At the r2SCAN+rVV10 level, tetragonal Cs2CaCl4 (I4/mmm, tetragonal) shows a volume of 34.8 Å³ per atom.
According to r²SCAN, rhombohedral Sr2InTaO6 (R3, rhombohedral) has a volume of 14.7 Å³ per atom. In the lab, Sr2InTaO6 (C2/m) shows a volume of 13.61 Å³/atom (diffraction).
According to PBE, CsCrBr3 (P63/mmc) has a volume of 33.7 Å³ per atom. Experimentally, CsCrBr3 (P63mc) has a volume of 32.44 Å³/atom (diffraction).
At the rev-vdW-DF2 level, trigonal Ti2PTe2 (P-3m1, trigonal) shows a volume of 22.0 Å³ per atom.
At the r2SCAN+rVV10 level, triclinic Hg8O5Br2 (P1, triclinic) shows a volume of 20.3 Å³ per atom.
According to HSEsol, BaBeGe2Te6 (P1) has a volume of 31.5 Å³ per atom.
According to r²SCAN, hexagonal TlPbBi2 (P-6m2, hexagonal) has a volume of 36.3 Å³ per atom.
At the HSEsol level, KAg3S2 (P-3m1) shows a volume of 27.3 Å³ per atom.
At the PBE level, monoclinic EuAlF5 (C2/c, monoclinic) shows a volume of 15.2 Å³ per atom.
At the r²SCAN level, orthorhombic YIrGe (Pnma, orthorhombic) shows a volume of 18.7 Å³ per atom.
At the r2SCAN+U level, orthorhombic MnTiCl4 (Imma, orthorhombic) shows a volume of 24.1 Å³ per atom.
According to r²SCAN, Ho5In3 (I4/m) has a volume of 28.3 Å³ per atom.
According to r2SCAN+U, double perovskite Sr2CrSbO6 (I4/m, tetragonal) has a volume of 12.2 Å³ per atom.
At the r2SCAN+rVV10 level, Cs3CdBrCl4 (I4/mcm) shows a volume of 35.5 Å³ per atom.
At the r²SCAN level, trigonal K3As5O9 (P31m, trigonal) shows a volume of 19.8 Å³ per atom.
According to r2SCAN+rVV10, orthorhombic La4N2S3 (Pnnm, orthorhombic) has a volume of 23.3 Å³ per atom.